Calculated properties

| Compound | Symmetry | Case | experiment | Functional | Remark | Result |
|---|---|---|---|---|---|---|
| FeTi | R-3m | - | - | DFT-r2SCAN | - | compression modulus 205 GPa |
| CrB-type zirconium monosilicide | - | - | volume = 17.49 Å³/atom (diffraction) | DFT-HSE06 | - | V/N 17.4 A^3/atom |
| BeCd3ZnTe5 | R3m | - | - | DFT (LDA) | doubtful: it includes the strain energy of another functional's geometry | enthalpy of formation -0.29 eV per atom |
| Cu2Ga2SSe3 | C2 | - | - | DFT-HSE06 | - | enthalpy of formation -0.66 eV per atom |
| Ti2Ir | I4/mcm | - | - | DFT-PBEsol | - | enthalpy of formation -0.55 eV per atom |
| Li4Ta3NbO12 | Im-3m | - | - | vdW-DF2 | doubtful | CBM effective mass 0.45 m_0 |
| Al5P3AsSb | R3m | - | - | DFT (LDA) | doubtful: it includes the strain energy of another functional's geometry | enthalpy of formation -0.44 eV per atom |
| Fr2Cd2BrCl5 | Amm2 | - | - | DFT-r2SCAN | - | harmonic average of the effective mass of holes over crystal directions 1.291 m_0; highest zone-center phonon frequency of the computed cell 242.4 cm^-1 |
| In3Se | R-3m | - | - | DFT-PBEsol | - | calculated energy band gap 0.00 eV |
| RbAu2PSe4 | I222 | - | - | DFT-HSE06 | - | calculated energy band gap 2.24 eV |
| Zr4Fe2Ni2Bi3Sb | C2 | - | - | DFT-HSE06 | - | lowest q = 0 optical phonon frequency ν_opt (minus sign if imaginary) 75.82 cm^-1 |
| In6AsSb5 | Pmm2 | - | - | DFT-r2SCAN | - | V/N 34.1 A^3/atom |
| Ti2PtAl3 | Cmmm | - | - | DFT-HSE06 | - | V/N 15.3 A^3/atom |
| Mg4As2O | I4/mmm | - | - | DFT-r2SCAN | - | enthalpy of formation -1.33 eV per atom |
| In4PAs2Sb | R3m | - | - | PET-OMAD-S (machine-learned potential) | without LO-TO splitting | top zone-centre optical mode 303 cm^-1 |
| V2InN | R-3m | - | - | MACE-MPA-0 (machine-learned potential) | - | V/N 12.9 A^3/atom |
| Ta3TiV2Cu2 | Pmm2 | - | - | DFT-r2SCAN | - | enthalpy of formation 0.08 eV per atom |
| Sb2Se2Te | R-3m | - | - | PET-OMat-S+D3(BJ) (machine-learned potential) | without LO-TO splitting | top zone-centre optical mode 178 cm^-1 |
| ζ′-Au5Sn | - | +1.5% strain along [0001], no Poisson relaxation | - | r²SCAN+D3(BJ)-ATM+SOC | doubtful: the k-mesh, or the interpolation on it, may be too coarse | strain energy 2.403 meV/atom; tension-positive uniaxial stress 2.784 GPa |
| niobium monophosphide | R3m | - | - | DFT-PBEsol | - | V/N 15.7 A^3/atom |
| TiMnRhSn | F-43m | on the lattice of TiMnCoSn | - | DFT-r2SCAN | - | average nearest-neighbor distance ⟨dNN⟩ 2.608 Å; Rh-site bond length averaged over the 8 nearest neighbours 2.608 Å |
| LaAuGa2 | R-3m | -1.5% biaxial strain in the (0001) plane | - | DFT-PBEsol | without LO-TO splitting | top zone-centre optical mode 193 cm^-1 |
| NiP | Cmcm | - | NiP (Pbca): volume = 12.72 Å³/atom (diffraction) | SevenNet-l3i5 (machine-learned potential) | doubtful: it relaxed to a cell whose proportions differ from the given one's by over 8% | V/N 12.2 A^3/atom |
| Ta2Ag | P4/nmm | - | - | DFT-r2SCAN | - | lowest q = 0 optical phonon frequency ν_opt (minus sign if imaginary) 80.19 cm^-1 |